Simulation summary

According to r2SCAN+U, calcium-ferrite-type SnFeNaO4 has a theoretical density of 5.46 g/cm³ and a formation energy with respect to competing phases of 32 meV/atom.
According to r2SCAN+rVV10, a (001)-oriented surface of NbTi5C3 (space group C2/m) has a work function of 4.46 eV.
According to HSE06, Sn2TiO6 (space group P42/mnm) has a theoretical smallest valence-to-conduction band separation at the same k-point of 3.54 eV and a theoretical SOC-corrected band gap of 3.54 eV.
At the r2SCAN+rVV10 level, a (100)-oriented surface of SnCdAg2Se2S2 (space group C2) shows an ionization potential (IP) of 5.44 eV.
At the r2SCAN level, TaCaN2 (space group R-3m) shows an atomic volume of 12.0 A^3/atom.
According to HSE06, Be2MgS3 (space group Cc) has an atomic volume of 16.8 A^3/atom.
At the r2SCAN, with independent particles level, RhSc2Y (space group Pnma) shows an imaginary refractive index k of the film at 365 nm of 2.52 and a n_film(365 nm) of 2.43.
At the r2SCAN+rVV10 level, a (101)-oriented surface of TlNaTe (space group P4/nmm) shows an ionization potential (IP) of 3.94 eV.
According to perturbation theory (r2SCAN), chalcopyrite InLiSe2 (space group I-42d) has a high-frequency dielectric constant ε∞ used in the AMSET calculation of 5.4.
According to r2SCAN, with a whole hole, MgCrP2O7 (space group C2) has a cross-section σ at the first oxygen K-edge NEXAFS peak with a full 1s hole of 1.690 Mb, an O K-edge first-peak energy with a full core hole of 536.37 eV, a first-inflection energy of the oxygen K absorption edge with a full 1s core hole of 534.2 eV and an O K-edge XAS energy at maximum intensity, E_max (FCH) of 536.4 eV.
According to r2SCAN, YP5O14 (space group Pnma) has a clamped-ion permittivity ε∞ computed with the r2SCAN functional of 2.61.
According to first-order quasi-harmonic phonons in HSE06 (with r2SCAN's k-mesh correction), AlGaTe3 (space group Cc) has a degree of cancellation of the positive part of the thermal expansion by negative-γ phonon modes at 300 K with the HSE06 hybrid functional of 0.00 %.
According to PBEsol, a (010)-oriented surface of Be4Ru (space group Cmcm) has a γ_surf of 2.33 J/m².
According to r2SCAN+DMFT at 600 K with U = 9 eV and no U on the anions, paramagnetic, at long wavelengths, V3Ca2O8 (space group C2/m) (u: 9.0, double counting: following, bands: r2scan, kelvin: 600, wavelength: 633) has a zero-frequency electronic refractive index n(0) within DMFT of 2.382.
At the r2SCAN, for the best-conducting or the mean polarisation level, Au2SmSi2 (space group I4/mmm) (wavelength: 450, thickness: 10) (remark: above a zero of ε1 at 1.65 eV that is too damped to count) shows an energy of the lowest-lying plasmon mode for the most conducting or the mean polarization of 15.26 eV.
According to r2SCAN, pabstite (SnBaSi3O9) has an atomic volume of 13.9 A^3/atom. As measured, it has a volume of 13.77 Å³/atom (diffraction).